## AlAsO4 (aluminum orthoarsenate) [P3121]
DFT-r2SCAN results
lattice contribution to the thermal conductivity along a at room temperature (Boltzmann transport, r2SCAN functional): 3.23 W/m·K
κL along b at room temperature (r2SCAN, phonon BTE): 3.23 W/m·K
κph ∥ c (300 K, BTE, r2SCAN): 6.76 W/m·K
phonon MFP at 50% of cumulative κL at room temperature from the Boltzmann transport equation with r2SCAN: 28.9 nm
average LTC at room temperature excluding isotope scattering, from r2SCAN Boltzmann transport calculations: 4.41 W/m·K
four-phonon contribution to the total scattering rate of heat-carrying phonons at room temperature (BTE, r2SCAN): 31.1 %

## brizziite (sodium metaantimonate)
DFT-r2SCAN results
lattice contribution to the thermal conductivity along a at room temperature (Boltzmann transport, r2SCAN functional): 12.01 W/m·K
κL along b at room temperature (r2SCAN, phonon BTE): 12.01 W/m·K
κph ∥ c (300 K, BTE, r2SCAN): 3.12 W/m·K
phonon MFP at 50% of cumulative κL at room temperature from the Boltzmann transport equation with r2SCAN: 40.8 nm
average LTC at room temperature excluding isotope scattering, from r2SCAN Boltzmann transport calculations: 9.07 W/m·K
four-phonon contribution to the total scattering rate of heat-carrying phonons at room temperature (BTE, r2SCAN): 7.1 %

## MoW3Se8 [P-6m2]
r²SCAN+rVV10 results
lattice contribution to the thermal conductivity along a at room temperature (Boltzmann transport, r2SCAN functional): 53.93 W/m·K
κL along b at room temperature (r2SCAN, phonon BTE): 53.93 W/m·K
κph ∥ c (300 K, BTE, r2SCAN): 1.40 W/m·K
phonon MFP at 50% of cumulative κL at room temperature from the Boltzmann transport equation with r2SCAN: 141.2 nm
average LTC at room temperature excluding isotope scattering, from r2SCAN Boltzmann transport calculations: 39.53 W/m·K
four-phonon contribution to the total scattering rate of heat-carrying phonons at room temperature (BTE, r2SCAN): 2.1 %

## MgAg2GeSe4 [I-4]
r²SCAN+rVV10 results
lattice contribution to the thermal conductivity along a at room temperature (Boltzmann transport, r2SCAN functional): 0.43 W/m·K
κL along b at room temperature (r2SCAN, phonon BTE): 0.43 W/m·K
κph ∥ c (300 K, BTE, r2SCAN): 0.39 W/m·K
phonon MFP at 50% of cumulative κL at room temperature from the Boltzmann transport equation with r2SCAN: 2.3 nm
average LTC at room temperature excluding isotope scattering, from r2SCAN Boltzmann transport calculations: 0.42 W/m·K
four-phonon contribution to the total scattering rate of heat-carrying phonons at room temperature (BTE, r2SCAN): 30.8 %

## Be2MgTe3 [Cc]
DFT-r2SCAN results
lattice contribution to the thermal conductivity along a at room temperature (Boltzmann transport, r2SCAN functional): 16.04 W/m·K
κL along b at room temperature (r2SCAN, phonon BTE): 14.87 W/m·K
κph ∥ c (300 K, BTE, r2SCAN): 15.68 W/m·K
phonon MFP at 50% of cumulative κL at room temperature from the Boltzmann transport equation with r2SCAN: 135.9 nm
average LTC at room temperature excluding isotope scattering, from r2SCAN Boltzmann transport calculations: 17.51 W/m·K
four-phonon contribution to the total scattering rate of heat-carrying phonons at room temperature (BTE, r2SCAN): 9.1 %

## wolframite-type zinc tungsten oxide
DFT-r2SCAN results
lattice contribution to the thermal conductivity along a at room temperature (Boltzmann transport, r2SCAN functional): 4.18 W/m·K
κL along b at room temperature (r2SCAN, phonon BTE): 2.59 W/m·K
κph ∥ c (300 K, BTE, r2SCAN): 6.39 W/m·K
phonon MFP at 50% of cumulative κL at room temperature from the Boltzmann transport equation with r2SCAN: 12.2 nm
average LTC at room temperature excluding isotope scattering, from r2SCAN Boltzmann transport calculations: 4.41 W/m·K
four-phonon contribution to the total scattering rate of heat-carrying phonons at room temperature (BTE, r2SCAN): 8.0 %
experiment: thermal conductivity 4.76 W/(m K) (along a, 300 K, steady-state longitudinal heat flow), thermal conductivity 4.54 W/(m K) (along c, 300 K, steady-state longitudinal heat flow)

## LaOI [P4/nmm]
r²SCAN+rVV10 results
lattice contribution to the thermal conductivity along a at room temperature (Boltzmann transport, r2SCAN functional): 8.46 W/m·K
κL along b at room temperature (r2SCAN, phonon BTE): 8.46 W/m·K
κph ∥ c (300 K, BTE, r2SCAN): 1.14 W/m·K
phonon MFP at 50% of cumulative κL at room temperature from the Boltzmann transport equation with r2SCAN: 31.9 nm
average LTC at room temperature excluding isotope scattering, from r2SCAN Boltzmann transport calculations: 6.02 W/m·K
four-phonon contribution to the total scattering rate of heat-carrying phonons at room temperature (BTE, r2SCAN): 10.0 %

## NaLaC2O6 [Pmc21]
DFT-r2SCAN results
lattice contribution to the thermal conductivity along a at room temperature (Boltzmann transport, r2SCAN functional): 1.85 W/m·K
κL along b at room temperature (r2SCAN, phonon BTE): 1.33 W/m·K
κph ∥ c (300 K, BTE, r2SCAN): 1.92 W/m·K
phonon MFP at 50% of cumulative κL at room temperature from the Boltzmann transport equation with r2SCAN: 13.6 nm
average LTC at room temperature excluding isotope scattering, from r2SCAN Boltzmann transport calculations: 1.72 W/m·K
four-phonon contribution to the total scattering rate of heat-carrying phonons at room temperature (BTE, r2SCAN): 26.3 %

## Ti2Ce5O12 [C2/m]
DFT-r2SCAN results
remark: without scattering by electrons or spins; metallic, and in good metals electrons carry most of the heat; the lattice part leaves out scattering by electrons, so may be too high
lattice contribution to the thermal conductivity along a at room temperature (Boltzmann transport, r2SCAN functional): 4.56 W/m·K
κL along b at room temperature (r2SCAN, phonon BTE): 5.36 W/m·K
κph ∥ c (300 K, BTE, r2SCAN): 4.22 W/m·K
average LTC at room temperature excluding isotope scattering, from r2SCAN Boltzmann transport calculations: 4.75 W/m·K
κL along the highest-κ direction at room temperature (r2SCAN, BTE): 5.36 W/m·K

## chalcopyrite LiGaTe2 [I-42d]
DFT-r2SCAN results
lattice contribution to the thermal conductivity along a at room temperature (Boltzmann transport, r2SCAN functional): 5.77 W/m·K
κL along b at room temperature (r2SCAN, phonon BTE): 5.77 W/m·K
κph ∥ c (300 K, BTE, r2SCAN): 8.14 W/m·K
phonon MFP at 50% of cumulative κL at room temperature from the Boltzmann transport equation with r2SCAN: 130.6 nm
average LTC at room temperature excluding isotope scattering, from r2SCAN Boltzmann transport calculations: 6.77 W/m·K
four-phonon contribution to the total scattering rate of heat-carrying phonons at room temperature (BTE, r2SCAN): 19.0 %

## CoAsS [Pca21]
DFT-r2SCAN results
lattice contribution to the thermal conductivity along a at room temperature (Boltzmann transport, r2SCAN functional): 29.59 W/m·K
κL along b at room temperature (r2SCAN, phonon BTE): 26.54 W/m·K
κph ∥ c (300 K, BTE, r2SCAN): 32.02 W/m·K
phonon MFP at 50% of cumulative κL at room temperature from the Boltzmann transport equation with r2SCAN: 75.7 nm
average LTC at room temperature excluding isotope scattering, from r2SCAN Boltzmann transport calculations: 29.57 W/m·K
four-phonon contribution to the total scattering rate of heat-carrying phonons at room temperature (BTE, r2SCAN): 3.2 %

## scheelite gadolinium orthovanadate
DFT-r2SCAN results
remark: without scattering by spins
lattice contribution to the thermal conductivity along a at room temperature (Boltzmann transport, r2SCAN functional): 6.73 W/m·K
κL along b at room temperature (r2SCAN, phonon BTE): 6.73 W/m·K
κph ∥ c (300 K, BTE, r2SCAN): 5.65 W/m·K
average LTC at room temperature excluding isotope scattering, from r2SCAN Boltzmann transport calculations: 6.40 W/m·K
κL along the highest-κ direction at room temperature (r2SCAN, BTE): 6.73 W/m·K
experiment: GdVO4 (I41/amd): thermal conductivity 8.5 W/(m K) (in the basal plane, 295 K, quasi-one-dimensional flash method), thermal conductivity 10.5 W/(m K) (along c, 295 K, quasi-one-dimensional flash method)

## Sr3AsP2 [P-62m]
DFT-r2SCAN results
lattice contribution to the thermal conductivity along a at room temperature (Boltzmann transport, r2SCAN functional): 3.65 W/m·K
κL along b at room temperature (r2SCAN, phonon BTE): 3.65 W/m·K
κph ∥ c (300 K, BTE, r2SCAN): 3.80 W/m·K
phonon MFP at 50% of cumulative κL at room temperature from the Boltzmann transport equation with r2SCAN: 35.8 nm
average LTC at room temperature excluding isotope scattering, from r2SCAN Boltzmann transport calculations: 3.71 W/m·K
four-phonon contribution to the total scattering rate of heat-carrying phonons at room temperature (BTE, r2SCAN): 5.9 %

## NaBaSbS3 [P21/c]
DFT-r2SCAN results
lattice contribution to the thermal conductivity along a at room temperature (Boltzmann transport, r2SCAN functional): 1.04 W/m·K
κL along b at room temperature (r2SCAN, phonon BTE): 0.91 W/m·K
κph ∥ c (300 K, BTE, r2SCAN): 1.02 W/m·K
phonon MFP at 50% of cumulative κL at room temperature from the Boltzmann transport equation with r2SCAN: 19.2 nm
average LTC at room temperature excluding isotope scattering, from r2SCAN Boltzmann transport calculations: 1.01 W/m·K
four-phonon contribution to the total scattering rate of heat-carrying phonons at room temperature (BTE, r2SCAN): 8.6 %

## InZn2AgPo4 [I-42m]
DFT-r2SCAN results
remark: without scattering by electrons
lattice contribution to the thermal conductivity along a at room temperature (Boltzmann transport, r2SCAN functional): 2.06 W/m·K
κL along b at room temperature (r2SCAN, phonon BTE): 2.06 W/m·K
κph ∥ c (300 K, BTE, r2SCAN): 1.79 W/m·K
average LTC at room temperature excluding isotope scattering, from r2SCAN Boltzmann transport calculations: 1.98 W/m·K
κL along the highest-κ direction at room temperature (r2SCAN, BTE): 2.06 W/m·K

## rhombohedral perovskite lanthanum gallium oxide
DFT-r2SCAN results
lattice contribution to the thermal conductivity along a at room temperature (Boltzmann transport, r2SCAN functional): 3.06 W/m·K
κL along b at room temperature (r2SCAN, phonon BTE): 3.06 W/m·K
κph ∥ c (300 K, BTE, r2SCAN): 3.96 W/m·K
phonon MFP at 50% of cumulative κL at room temperature from the Boltzmann transport equation with r2SCAN: 2.7 nm
average LTC at room temperature excluding isotope scattering, from r2SCAN Boltzmann transport calculations: 3.37 W/m·K
four-phonon contribution to the total scattering rate of heat-carrying phonons at room temperature (BTE, r2SCAN): 18.1 %

## CdBeGe2As4 [I-4]
DFT-r2SCAN results
lattice contribution to the thermal conductivity along a at room temperature (Boltzmann transport, r2SCAN functional): 15.25 W/m·K
κL along b at room temperature (r2SCAN, phonon BTE): 15.25 W/m·K
κph ∥ c (300 K, BTE, r2SCAN): 12.08 W/m·K
phonon MFP at 50% of cumulative κL at room temperature from the Boltzmann transport equation with r2SCAN: 282.6 nm
average LTC at room temperature excluding isotope scattering, from r2SCAN Boltzmann transport calculations: 14.74 W/m·K
four-phonon contribution to the total scattering rate of heat-carrying phonons at room temperature (BTE, r2SCAN): 9.8 %

## FeSi-type ruthenium monosilicide [P213]
DFT-r2SCAN results
lattice contribution to the thermal conductivity along a at room temperature (Boltzmann transport, r2SCAN functional): 16.03 W/m·K
κL along b at room temperature (r2SCAN, phonon BTE): 16.03 W/m·K
κph ∥ c (300 K, BTE, r2SCAN): 16.03 W/m·K
phonon MFP at 50% of cumulative κL at room temperature from the Boltzmann transport equation with r2SCAN: 71.8 nm
average LTC at room temperature excluding isotope scattering, from r2SCAN Boltzmann transport calculations: 16.70 W/m·K
four-phonon contribution to the total scattering rate of heat-carrying phonons at room temperature (BTE, r2SCAN): 3.5 %

## H-lanthanum orthoborate
DFT-r2SCAN results
lattice contribution to the thermal conductivity along a at room temperature (Boltzmann transport, r2SCAN functional): 3.01 W/m·K
κL along b at room temperature (r2SCAN, phonon BTE): 2.53 W/m·K
κph ∥ c (300 K, BTE, r2SCAN): 1.75 W/m·K
phonon MFP at 50% of cumulative κL at room temperature from the Boltzmann transport equation with r2SCAN: 10.0 nm
average LTC at room temperature excluding isotope scattering, from r2SCAN Boltzmann transport calculations: 2.52 W/m·K
four-phonon contribution to the total scattering rate of heat-carrying phonons at room temperature (BTE, r2SCAN): 18.0 %

## ullmannite-type IrBiSe
r²SCAN+rVV10 results
lattice contribution to the thermal conductivity along a at room temperature (Boltzmann transport, r2SCAN functional): 13.93 W/m·K
κL along b at room temperature (r2SCAN, phonon BTE): 13.93 W/m·K
κph ∥ c (300 K, BTE, r2SCAN): 13.93 W/m·K
phonon MFP at 50% of cumulative κL at room temperature from the Boltzmann transport equation with r2SCAN: 129.8 nm
average LTC at room temperature excluding isotope scattering, from r2SCAN Boltzmann transport calculations: 14.03 W/m·K
four-phonon contribution to the total scattering rate of heat-carrying phonons at room temperature (BTE, r2SCAN): 2.7 %

## ZnPrSbO [P4/nmm]
r²SCAN+rVV10 results
lattice contribution to the thermal conductivity along a at room temperature (Boltzmann transport, r2SCAN functional): 4.73 W/m·K
κL along b at room temperature (r2SCAN, phonon BTE): 4.73 W/m·K
κph ∥ c (300 K, BTE, r2SCAN): 2.14 W/m·K
phonon MFP at 50% of cumulative κL at room temperature from the Boltzmann transport equation with r2SCAN: 13.9 nm
average LTC at room temperature excluding isotope scattering, from r2SCAN Boltzmann transport calculations: 3.88 W/m·K
four-phonon contribution to the total scattering rate of heat-carrying phonons at room temperature (BTE, r2SCAN): 12.4 %

## AlZnSbTe [R3m]
r²SCAN+rVV10 results
lattice contribution to the thermal conductivity along a at room temperature (Boltzmann transport, r2SCAN functional): 16.90 W/m·K
κL along b at room temperature (r2SCAN, phonon BTE): 16.90 W/m·K
κph ∥ c (300 K, BTE, r2SCAN): 15.23 W/m·K
phonon MFP at 50% of cumulative κL at room temperature from the Boltzmann transport equation with r2SCAN: 98.4 nm
average LTC at room temperature excluding isotope scattering, from r2SCAN Boltzmann transport calculations: 16.92 W/m·K
four-phonon contribution to the total scattering rate of heat-carrying phonons at room temperature (BTE, r2SCAN): 16.3 %

## 2H-SnS2 [P-3m1]
r²SCAN+rVV10 results
lattice contribution to the thermal conductivity along a at room temperature (Boltzmann transport, r2SCAN functional): 16.14 W/m·K
κL along b at room temperature (r2SCAN, phonon BTE): 16.14 W/m·K
κph ∥ c (300 K, BTE, r2SCAN): 2.32 W/m·K
phonon MFP at 50% of cumulative κL at room temperature from the Boltzmann transport equation with r2SCAN: 65.0 nm
average LTC at room temperature excluding isotope scattering, from r2SCAN Boltzmann transport calculations: 11.75 W/m·K
four-phonon contribution to the total scattering rate of heat-carrying phonons at room temperature (BTE, r2SCAN): 3.9 %
experiment: SnS2 (P-3m1): thermal conductivity 3.45 W/(m K) (nanostructure, 16 nm, in the basal plane, 295 K, microfabricated thermoelectric measurement platform)

## WNa6P4 [P63mc]
DFT-r2SCAN results
lattice contribution to the thermal conductivity along a at room temperature (Boltzmann transport, r2SCAN functional): 1.79 W/m·K
κL along b at room temperature (r2SCAN, phonon BTE): 1.79 W/m·K
κph ∥ c (300 K, BTE, r2SCAN): 2.22 W/m·K
phonon MFP at 50% of cumulative κL at room temperature from the Boltzmann transport equation with r2SCAN: 29.0 nm
average LTC at room temperature excluding isotope scattering, from r2SCAN Boltzmann transport calculations: 1.93 W/m·K
four-phonon contribution to the total scattering rate of heat-carrying phonons at room temperature (BTE, r2SCAN): 6.4 %

## cooperite (platinous sulfide)
DFT-r2SCAN results
lattice contribution to the thermal conductivity along a at room temperature (Boltzmann transport, r2SCAN functional): 75.92 W/m·K
κL along b at room temperature (r2SCAN, phonon BTE): 75.92 W/m·K
κph ∥ c (300 K, BTE, r2SCAN): 73.60 W/m·K
phonon MFP at 50% of cumulative κL at room temperature from the Boltzmann transport equation with r2SCAN: 189.4 nm
average LTC at room temperature excluding isotope scattering, from r2SCAN Boltzmann transport calculations: 78.88 W/m·K
four-phonon contribution to the total scattering rate of heat-carrying phonons at room temperature (BTE, r2SCAN): 9.1 %

## Sr7SnB6O18 [R-3]
DFT-r2SCAN results
lattice contribution to the thermal conductivity along a at room temperature (Boltzmann transport, r2SCAN functional): 1.11 W/m·K
κL along b at room temperature (r2SCAN, phonon BTE): 1.11 W/m·K
κph ∥ c (300 K, BTE, r2SCAN): 1.29 W/m·K
phonon MFP at 50% of cumulative κL at room temperature from the Boltzmann transport equation with r2SCAN: 8.9 nm
average LTC at room temperature excluding isotope scattering, from r2SCAN Boltzmann transport calculations: 1.18 W/m·K
four-phonon contribution to the total scattering rate of heat-carrying phonons at room temperature (BTE, r2SCAN): 22.6 %

## AlZn2O2N [Cmc21]
DFT-r2SCAN results
lattice contribution to the thermal conductivity along a at room temperature (Boltzmann transport, r2SCAN functional): 23.57 W/m·K
κL along b at room temperature (r2SCAN, phonon BTE): 26.60 W/m·K
κph ∥ c (300 K, BTE, r2SCAN): 26.43 W/m·K
phonon MFP at 50% of cumulative κL at room temperature from the Boltzmann transport equation with r2SCAN: 233.9 nm
average LTC at room temperature excluding isotope scattering, from r2SCAN Boltzmann transport calculations: 26.85 W/m·K
four-phonon contribution to the total scattering rate of heat-carrying phonons at room temperature (BTE, r2SCAN): 6.0 %

## Cu2ZnSnTe3Se [Cm]
DFT-r2SCAN results
remark: without scattering by electrons
lattice contribution to the thermal conductivity along a at room temperature (Boltzmann transport, r2SCAN functional): 7.88 W/m·K
κL along b at room temperature (r2SCAN, phonon BTE): 7.78 W/m·K
κph ∥ c (300 K, BTE, r2SCAN): 7.26 W/m·K
average LTC at room temperature excluding isotope scattering, from r2SCAN Boltzmann transport calculations: 7.61 W/m·K
κL along the highest-κ direction at room temperature (r2SCAN, BTE): 7.90 W/m·K

## spinel zinc gallium oxide
DFT-r2SCAN results
lattice contribution to the thermal conductivity along a at room temperature (Boltzmann transport, r2SCAN functional): 23.79 W/m·K
κL along b at room temperature (r2SCAN, phonon BTE): 23.79 W/m·K
κph ∥ c (300 K, BTE, r2SCAN): 23.79 W/m·K
phonon MFP at 50% of cumulative κL at room temperature from the Boltzmann transport equation with r2SCAN: 182.9 nm
average LTC at room temperature excluding isotope scattering, from r2SCAN Boltzmann transport calculations: 24.17 W/m·K
four-phonon contribution to the total scattering rate of heat-carrying phonons at room temperature (BTE, r2SCAN): 4.2 %
experiment: thermal conductivity 22.9 W/(m K) (single crystal, 295 K, 2-omega method), thermal conductivity 19.46 W/(m K) (polycrystal, 295 K)

## Mg3CaGeN4 [I41/a]
DFT-r2SCAN results
lattice contribution to the thermal conductivity along a at room temperature (Boltzmann transport, r2SCAN functional): 4.66 W/m·K
κL along b at room temperature (r2SCAN, phonon BTE): 4.66 W/m·K
κph ∥ c (300 K, BTE, r2SCAN): 4.29 W/m·K
phonon MFP at 50% of cumulative κL at room temperature from the Boltzmann transport equation with r2SCAN: 48.1 nm
average LTC at room temperature excluding isotope scattering, from r2SCAN Boltzmann transport calculations: 4.57 W/m·K
four-phonon contribution to the total scattering rate of heat-carrying phonons at room temperature (BTE, r2SCAN): 5.2 %

## 1T-stannic selenide [P-3m1]
r²SCAN+rVV10 results
lattice contribution to the thermal conductivity along a at room temperature (Boltzmann transport, r2SCAN functional): 9.68 W/m·K
κL along b at room temperature (r2SCAN, phonon BTE): 9.68 W/m·K
κph ∥ c (300 K, BTE, r2SCAN): 1.49 W/m·K
phonon MFP at 50% of cumulative κL at room temperature from the Boltzmann transport equation with r2SCAN: 31.6 nm
average LTC at room temperature excluding isotope scattering, from r2SCAN Boltzmann transport calculations: 7.09 W/m·K
four-phonon contribution to the total scattering rate of heat-carrying phonons at room temperature (BTE, r2SCAN): 5.0 %
experiment: thermal conductivity 6.9 W/(m K) (single crystal, in the basal plane, 300 K, laser flash), thermal conductivity 0.9 W/(m K) (single crystal, along c, 300 K, laser flash)

## scheelite-type LuVO4 [I41/a]
DFT-r2SCAN results
lattice contribution to the thermal conductivity along a at room temperature (Boltzmann transport, r2SCAN functional): 6.73 W/m·K
κL along b at room temperature (r2SCAN, phonon BTE): 6.73 W/m·K
κph ∥ c (300 K, BTE, r2SCAN): 5.42 W/m·K
phonon MFP at 50% of cumulative κL at room temperature from the Boltzmann transport equation with r2SCAN: 34.2 nm
average LTC at room temperature excluding isotope scattering, from r2SCAN Boltzmann transport calculations: 6.30 W/m·K
four-phonon contribution to the total scattering rate of heat-carrying phonons at room temperature (BTE, r2SCAN): 3.0 %
experiment: LuVO4 (I41/amd): thermal conductivity 8 W/(m K) (single crystal, along c, undoped, approximate literature average); LuVO4 (zircon type, I41/amd): thermal conductivity 9.77 W/(m K) (along c)